DFT results

Within r2SCAN, orthorhombic RbTl2F7 (No. 65) is found to have an atomic volume of 16.9 Å³/atom.
Ag4Zn2TiGeSe8 (C2) was studied in HSE06, where its atomic volume equals 25.2 Å³/atom.
La2AlSi (P21/m) was studied in PBEsol, where its atomic volume equals 26.4 Å³/atom.
monoclinic CsKLiSb (No. 11) was studied in HSE06, where its atomic volume equals 39.1 Å³/atom.
Within r2SCAN, Hf4GeC2Bi (P-6m2) is found to have an atomic volume of 17.0 Å³/atom.
tetragonal CaTa2Ru3 (No. 123) was studied in HSE12s, where its atomic volume equals 17.0 Å³/atom.
orthorhombic BaSnO2 (No. 59) was studied in HSE06, where its atomic volume equals 24.7 Å³/atom.
Within r²SCAN+rVV10, orthorhombic Ni5GeAs2 (No. 71) is found to have an atomic volume of 12.5 Å³/atom.
Ir4Mg3Si (Fmmm) was studied in MACE-MPA-0 (machine-learned potential), where its atomic volume equals 14.3 Å³/atom.
Within PBEsol, orthorhombic Ru2PtAl3 (No. 65) is found to have an atomic volume of 13.4 Å³/atom.
tetragonal ScCoC2 (No. 129) was studied in HISS, where its atomic volume equals 9.8 Å³/atom.
Within PBEsol, rhombohedral LiNbO2 (No. 160) is found to have an atomic volume of 9.5 Å³/atom. As measured, LiNbO2 (P63/mmc) has a volume of 9.66 Å³/atom (diffraction).
Pd5Te (C2/m) was studied in PBEsol, where its atomic volume equals 15.7 Å³/atom.
orthorhombic ordered Mg0.5Cd0.5S0.75Se0.25 (No. 38) was studied in MACE-MPA-0 (machine-learned potential), where its atomic volume equals 25.6 Å³/atom.
tetragonal Mo2P (No. 140) was studied in PBEsol, where its atomic volume equals 13.8 Å³/atom.
rhombohedral ordered Ba0.5Sr0.5Cd (No. 160) was studied in r2SCAN, where its atomic volume equals 42.6 Å³/atom.